Within PBEsol, trigonal RbMgCrCl6 (P312, #149) (ferromagnetic (10-10) planes stacked antiferromagnetically) is found to have a max. atomic spin moment ms of 2.822 Bohr magnetons and a ΔE vs. ferromagnetic start of 0.02 meV per Cr atom.
hexagonal CrSnO2 (P63/mmc, #194) (+−+− spin arrangement) was studied in r²SCAN+SOC, where its max. atomic spin moment ms equals 2.906 Bohr magnetons, its maximum on-site orbital magnetic moment (absolute value) equals 0.026 Bohr magnetons and its magnetic energy difference ΔE vs. the FM-start calculation equals 2.176 meV per Cr atom.
Within TASK, ScHfCoZn (P4mm) (spins alternating (001) planes) (remark: doubtful) is found to have a max. atomic spin moment ms of 1.339 Bohr magnetons.
ScMnO3 (P21/c) was studied in HSE06 (remark: not the ground state), where its max. atomic spin moment ms equals 3.779 Bohr magnetons. As measured, ScMnO3 (hexagonal YMnO3 type, P63cm) has an ordered moment of 4 μB (for Mn, approximate, neutron diffraction).
tetragonal Pu3Sn (P4mm, #99) ((100) in-plane biaxial strain of +0.5%) was studied in PBEsol (remark: doubtful: the result may have an error that comes from the set-up or the analysis), where its max. atomic spin moment ms equals 5.015 Bohr magnetons.
orthorhombic Ni2BiSbO8 (Imm2, #44) was studied in HSE06, where its max. atomic spin moment ms equals 1.059 Bohr magnetons.
Within r²SCAN+rVV10, rhombohedral C6H18Cr2N12 (R-3, #148) (+1.6% uniaxial deformation along [1-100]) is found to have a max. atomic spin moment ms of 2.697 Bohr magnetons, a strain energy per atom of 0.198 meV per atom and a uniaxial stress (tension positive) of 0.418 GPa.
Within r2SCAN, triclinic NiTa2Cl12 (P-1, #2) is found to have a max. atomic spin moment ms of 1.608 Bohr magnetons.
Within HSE06, trigonal Ba2CoZnO2S2 (P3m1, #156) ((0001) in-plane biaxial strain of +2.4%) is found to have a max. atomic spin moment ms of 2.316 Bohr magnetons.
tetragonal Mn2InAl (P4/mmm, #123) was studied in PBEsol+SOC (remark: doubtful: the cells may differ in a second way, such as a distortion that only some of them made, so their differences needn't come from the stated change), where its max. atomic spin moment ms equals 2.456 Bohr magnetons.
Within HSE06, tetragonal ErSb2O4Cl (P4/mmm, #123) is found to have a max. atomic spin moment ms of 2.967 Bohr magnetons.
orthorhombic copper metasilicate (Pmma, #51) ((001) in-plane biaxial strain of -2.4%) was studied in r²SCAN+D3(BJ) (remark: not the ground state), where its max. atomic spin moment ms equals 0.691 Bohr magnetons and its average in-plane stress (tensile positive) equals -4.755 GPa.
Within PBEsol+U, NiCr2TiO6 (R3) is found to have a max. atomic spin moment ms of 2.928 Bohr magnetons.
monoclinic strontium copper tungstate (C2/m, #12) was studied in HSE06, where its max. atomic spin moment ms equals 0.773 Bohr magnetons. As measured, Sr2CuWO6 (I4/m) has an ordered moment of 0.57 μB (for Cu, at 3 K, by neutron diffraction, on a powder).
Within HSE06, orthorhombic NiGeO3 (Cmcm, #63) is found to have a max. atomic spin moment ms of 1.734 Bohr magnetons.
Within optPBE-vdW, trigonal plutonium(III) oxysulfide (P-3m1, #164) (+0.8% uniaxial deformation along [0001]) is found to have a max. atomic spin moment ms of 4.968 Bohr magnetons, a strain energy per atom of 0.408 meV per atom and a uniaxial stress (tension positive) of 1.014 GPa.